[PET-MAD-S 1.6+D3(BJ) (machine-learned potential)] C14H30Cl2N4O8 [P1, no. 1], at p = 3 GPa: mean atomic volume = 7 Å³/atom [observed: C14H30Cl2N4O8 (P1) at ambient pressure: volume 8.63 Å³/atom (293 K, diffraction)]
[LDA] Co3Cu6Ni2Rh [I4/mmm, no. 139]: D(E) averaged from about 0.4 eV below to about 0.4 eV above EF = 1.246 states/eV per atom, spin polarization P close to the Fermi level = -63.40 %, maximum local spin moment = 1.556 μ_B